Computed values

compound & symmetry & case & experiment & functional & remark & result \\
\hline
Mg$_5$HgS$_4$Se$_2$ & P3m1 & -1.5% (11$\bar{2}$0) biaxial strain & - & GGA-PBEsol & - & harmonic mean of the directional hole effective masses 0.450 m_e; median photon energy of the optical transitions 5.991 eV; strain-induced change in total energy 2.260 meV/atom; average in-plane normal stress (+ tensile, − compressive) -0.947 GPa \\
Ag$_5$Li$_3$ & P4/mmm & - & - & PET-MAD-S 1.6 (machine-learned potential) & - & cell volume per atom 17.7 Å³ per atom \\
TaIrCo6 & P4/mmm & - & - & SevenNet-0 (machine-learned potential) & - & heat of formation -0.10 eV/atom \\
CmPt2 & Fd-3m & - & - & WC & - & near-Fermi-level density of states (DOS, window half-width ≈ 0.2 eV) 0.505 states/eV per atom; near-E$_F$ spin polarization -5.97 %; highest spin magnetic moment among all atomic sites 6.651 μ_B \\
Ni$_2$Ag$_2$Cu$_3$Al$_3$ & Cm & under 6 GPa pressure & - & GGA-PBEsol & - & near-Fermi-level density of states (DOS, window half-width ≈ 0.2 eV) 0.376 states/eV per atom \\
ordered In$_{0.8}$Ga$_{0.2}$As$_{0.2}$Sb$_{0.8}$ & Imm2 & -1.6% (001) biaxial strain & - & SOGGA & - & cell volume per atom 31.3 Å³ per atom \\
Mg$_2$RuCu & P4/mmm & - & - & PBEsol+DMFT & - & largest long-lived d-shell local moment in the paramagnetic state 0.160 μ_B; instantaneous d-shell moment (maximum over sites) 1.293 μ_B; quasiparticle mass enhancement 1.235 \\
YCuPb & P6$_3$/mmc & - & - & PBEsol+SOC & - & near-Fermi-level density of states (DOS, window half-width ≈ 0.2 eV) 0.360 states/eV per atom \\
Pr2Zr2O5S2 & I4/mmm & at 7.5 GPa & - & PBEsol+SOC & - & magnetic moment per atom 0.36 μ_B/atom \\
Hf$_2$Co$_3$Si$_4$ & P$\bar{3}$m1 & - & - & vdW-DF-C09 & - & calculated energy gap 0.00 eV \\
W$_3$Mo$_4$ & Fmm2 & uniaxial [001] strain of +0.8% & - & r²SCAN & - & calculated energy gap 0.00 eV \\
CaTiPb$_2$O$_6$ & P4mm & +1.5% (001) biaxial strain & - & r²SCAN & doubtful & harmonic mean of the directional hole effective masses 0.821 m_e \\
Hf$_2$MoSnTe$_6$S$_2$ & P2/m & - & - & HSE & doubtful: it includes the strain energy of another functional's geometry & heat of formation -0.67 eV/atom \\
ordered GeSe$_{0.75}$Te$_{0.25}$ & Pm & uniaxial [010] strain of -0.8% & - & DFT-LDA & - & calculated energy gap 0.55 eV \\
Pd$_9$CuSn$_2$ & P4/mmm & - & - & MS2 & - & near-Fermi-level density of states (DOS, window half-width ≈ 0.4 eV) 0.793 states/eV per atom \\
KSbF$_4$ & C2 & - & - & GGA-PBEsol & doubtful: two programs disagree under PBEsol & CBM effective mass 1.63 m_e \\
C$_{16}$H$_8$F$_6$O$_6$S$_2$ & P$\bar{1}$ & under 0.5 GPa pressure & - & DD-r2SCANH & - & calculated energy gap 4.10 eV \\
Mo2Co & I4/mcm & - & - & GGA-PBEsol & - & cell volume per atom 13.6 Å³ per atom \\
tetragonal perovskite SrSnO$_3$ & - & +1.5% (001) biaxial strain & unstrained SrSnO3 (Pnma): optical gap 4.1 eV (roughly, an indirect gap, at an unstated temperature) & HSE & - & calculated energy gap 3.22 eV \\
Ti3Ta2N4 & C2/m & at 4 GPa & - & GGA-PBEsol & - & elastic Debye temperature θ$_D$ 590.1 K \\
SrCd$_2$Pt & Cmcm & - & - & HSE & - & near-Fermi-level density of states (DOS, window half-width ≈ 0.2 eV) 0.445 states/eV per atom \\
ordered Cs$_{0.5}$K$_{0.5}$Te$_{0.5}$Se$_{0.5}$ & P3m1 & +2.4% strain along the [11$\bar{2}$0] axis, no transverse cell relaxation & - & SCAN & - & calculated smallest direct gap 1.211 eV \\
half-Heusler MgCuSb & F$\bar{4}$3m & +3% biaxial strain in (001), no Poisson relaxation & - & PET-OMat-S (machine-learned potential) & - & strain-induced change in total energy 16.15 meV/atom; average in-plane normal stress (+ tensile, − compressive) 3.968 GPa \\
Nb2MoWPt2Al10 & Fmm2 & - & - & r²SCAN & - & unit cell dimension a 7.413 Å; b-axis length 7.558 Å; length of lattice vector c 17.44 Å; calculated density 7.650 g/cm^3; average distance from each atom to its closest neighbor 2.654 Å; d$_{min}$(W–first shell) 2.662 Å \\
SrFeAl2 & Cmcm & - & - & SCAN+rVV10 & not the ground state & magnetic moment per atom 0.55 μ_B/atom \\
B$_2$Se$_3$ & P3$_1$21 & - & - & r2SCAN+rVV10 & - & CBM effective mass 1.41 m_e \\
Eu$_2$Pt$_6$Si & C2/m & - & - & EV93 & - & magnetic moment per atom 1.48 μ_B/atom \\
C$_6$H$_8$O$_5$ & P2/c & under 3 GPa pressure & C6H8O5 (P2/c) at ambient pressure: volume 8.54 Å³/atom (203 K, diffraction) & rVV10 & - & cell volume per atom 7.4 Å³ per atom \\
Fe$_2$Sb$_3$ & R$\bar{3}$c & - & - & r²SCAN & doubtful & cell volume per atom 20.9 Å³ per atom \\
RhCo$_4$Ga$_5$ & P4/mmm & - & - & GGA-PBEsol & - & lowest zone-center optical phonon frequency (negative if imaginary) 73.14 1/cm \\
Ba$_2$CdSe$_2$F$_2$ & P$\bar{4}$m2 & +1.2% [100]/[001] shear strain & - & HSE & - & optical absorption threshold at 10 per micron 3.889 eV; spectral reflectance at 589 nm 13.89 %; refractive index at 589 nm 2.188; optical constant k at λ = 589 nm 0.000; refractive index at 193 nm 2.212; optical constant k at λ = 193 nm 1.535 \\
ScFeC$_2$ & Amm2 & - & - & GGA-PBEsol & - & near-Fermi-level density of states (DOS, window half-width ≈ 0.2 eV) 0.539 states/eV per atom; average band velocity magnitude at E$_F$ 2.438 10⁵ m/s; near-E$_F$ spin polarization -22.11 %; isotropic shear modulus μ (Hill approximation) 99.80 GPa; E$_{VRH}$ 254.8 GPa; highest spin magnetic moment among all atomic sites 0.808 μ_B \\